DFT results

formula; space group; system; functional; remark; result; measured
Ga4Al4P5As3; Cm, no. 8; neutral H interstitial, calculated in a cell of 32 atoms; RPBE; -; "computed widest band gap in the vicinity of the Fermi level 1.027 eV; computed electronic gap between occupied and empty levels 0.000 eV"; -
niobium carbide (NbC); -; (0001)-cut slab, ca. 9 Å thick; WC; -; vacuum work function 3.39 eV; -
(10-10)-oriented wurtzite zinc selenide surface; -; 14.0 Å slab; DFT (PBE); -; electron affinity χ 4.14 eV; ZnSe (F-43m): electron affinity 4.09 eV (approximate value)
SbFeSe3; R3, no. 146; neutral Cu interstitial, calculated in a cell of 30 atoms; DFT (PBEsol); -; computed electronic gap between occupied and empty levels 0.000 eV; -
barite-type KO4Cl; -; -; PBE0@PBE; -; computed band gap 8.40 eV; band gap 6.0 eV (approximate value)
GeSiO4; C2221, no. 20; P dopant on an O site (site 1 of 2), substituted fraction x = 1/16; DFT (r2SCAN); -; ΔE_sub 5.34 eV; -
HfGeO4; I41/a; neutral Ge-on-Hf antisite, 24-atom cell; DFT (PBEsol); -; "computed widest band gap in the vicinity of the Fermi level 1.965 eV; computed electronic gap between occupied and empty levels 1.965 eV"; -
inverse perovskite lithium barium fluoride; -; La dopant on a Ba site, substituted fraction x = 1/8; DFT (PBE); -; "cell parameter a 4.028 Å; mean dopant–neighbour distance over the 12 closest atoms 2.747 Å; change in average atomic volume -1.251 %"; -
SiGe; Iba2; -; PET-OMat-S (machine-learned potential); -; heat of formation 0.17 eV atom⁻¹; -
Pt2GeSi; Pmc21; -; DFT (PBEsol); -; heat of formation -0.60 eV atom⁻¹; -
NiIn2; I4/mcm; (101) surface, 10.5 Å film; DFT (PBE); doubtful; electronic DOS in a window of about ±0.2 eV centered on the Fermi energy 0.559 states/eV per atom; -
pyrite-type RuS2; Pa-3; -; DFT (PBEsol); -; mean atomic volume 14.5 Å³/atom; volume 14.72 Å³/atom (diffraction)